Calculated properties

When MoNb2W [#47] is calculated with r²SCAN, the volume per atom is 16.7 Å3/atom. When CsCdP [P4/nmm] is calculated with PET-MAD-S 1.6 (machine-learned potential), the heat of formation is -0.48 eV/atom. We ran HSE on AsBa2I [#166] and found that its cell parameter a is 4.838 angstrom, its c-axis lattice parameter is 25.01 angstrom, its D_calc is 4.682 g/cc, its avg. NN distance r_NN is 3.382 angstrom and its average distance between Ba and its 3 nearest neighbours is 3.264 angstrom. We ran rev-vdW-DF2 on calcium metavanadate [#12] (-0.5% uniaxial strain along [001]) and found that its E(ε) − E(0) is 0.077 meV per atom and its uniaxial stress σ (positive in tension) is -0.253 GPa. When Ga2O7Si2 [#12] is calculated with SevenNet-l3i5 (machine-learned potential), the min. optical phonon freq. at Γ (imag. as negative) is 84.26 1/cm. We ran BEEF-vdW on rhombohedral elemental bismuth and found that its volume per atom is 38.8 Å3/atom. Experiment gives it a volume of 34.99 Å³/atom (4 K, diffraction). We ran GGA-PBEsol on Al2PtPd [P4/mmm] and found that its heat of formation is -0.92 eV/atom. When PbSc2 [#194] is calculated with r²SCAN-L, the average DOS within approximately ±0.2 eV of the Fermi level is 1.633 states/eV per atom. We ran r²SCAN on CuLa2Si [#47] (on the lattice of La2AgSi) and found that its average DOS within approximately ±0.2 eV of the Fermi level is 0.698 states/eV per atom, its average v_F is 3.499 10⁵ m/s, its unscreened plasma energy averaged over polarisation directions is 3.485 eV and its directionally averaged resistivity–mean free path product is 21.35 10⁻¹⁶ Ω m². We ran PET-OMat-S (machine-learned potential) on In4AuSb5 [R3m] and found that its volume per atom is 35.0 Å3/atom. When BiSbSnZn [#160] is calculated with PBEsol+SOC, the average DOS within approximately ±0.2 eV of the Fermi level is 0.200 states/eV per atom and the average v_F is 4.977 10⁵ m/s. We ran GGA-PBEsol on Zr2CuAs4 [P-4m2] and found that its stiffness matrix element C33 is 139.7 GPa, its stiffness matrix element C44 is 69.60 GPa, its Poisson's ratio (Voigt–Reuss–Hill average) is 0.297, its speed of sound (longitudinal, polycrystalline) is 5.218 km s⁻¹, its speed of sound (shear waves, polycrystal) is 2.806 km s⁻¹ and its elastic Debye temperature θ_D is 356.1 K.